Computed values

1. Mn3Sn [No. 194], (0001) plane strained biaxially by +1%, remaining dimensions unchanged: GGA-PBEsol (remark: doubtful) density of states N(E) averaged over approximately E_F ± 0.2 eV 0.963 states/eV per atom, spin polarization near E_F 11.44 %
2. Al2AsSb [No. 31]: GGA-PBEsol lattice parameter a 4.191 Å, length of lattice vector b 8.399 Å, unit-cell edge length c 5.896 Å, volumetric mass density 4.011 g/cc, average distance from each atom to its closest neighbor 2.510 Å, shortest Sb nearest-neighbour distance 2.636 Å
3. Ge2SnTiO6 [No. 123]: BLYP calculated electronic band gap 1.63 eV
4. NaGe3P3 [No. 26]: PET-OMat-S+D3(BJ) (machine-learned potential) volume 21.8 Å³/atom; vs experimental value: volume = 22.51 Å³/atom (93 K, diffraction)
5. PbI2, two-dimensional structure: optB88-vdW electron affinity 4.04 eV
6. HfZrSi2O8 [I-4m2], +2.4% uniaxial strain along [100]: GGA-PBE unit-cell edge length c 5.977 Å, volumetric mass density 5.576 g/cc, average distance from each atom to its closest neighbor 1.726 Å, shortest O nearest-neighbour distance 1.641 Å, longest O–neighbour distance in the first coordination sphere 1.644 Å, mean lateral strain ε_lat -0.381 %
7. antiferrodistortive SrTiO3, biaxially strained by -1% in the (001) plane: PBE0 calculated electronic band gap 4.14 eV; vs experimental value: unstrained SrTiO3 (perovskite, I4/mcm): band gap = 3.26 eV (single crystal, 3 K, optical absorption)
8. AuTlTe2 [No. 119], (001) plane strained biaxially by -2.25%, remaining dimensions unchanged: MACE-MPA-0 (machine-learned potential) minimum optical phonon frequency ω_min at the Γ point (imaginary modes negative) 29.86 1/cm
9. Re6InGeC2 [No. 123]: PET-OMat-S (machine-learned potential) E_form 0.50 eV per atom
10. PtNi3Ge4 [No. 6], biaxially strained by -1% in the (100) plane: r²SCAN density of states N(E) averaged over approximately E_F ± 0.2 eV 0.319 states/eV per atom
11. Au [No. 225]: RPBE volume 18.3 Å³/atom; vs experimental value: volume = 16.88 Å³/atom (293 K, diffraction)
12. SnSb2Te4, sheet, +1.5% biaxial strain in its plane: HSE06@PBE calculated direct band gap 0.964 eV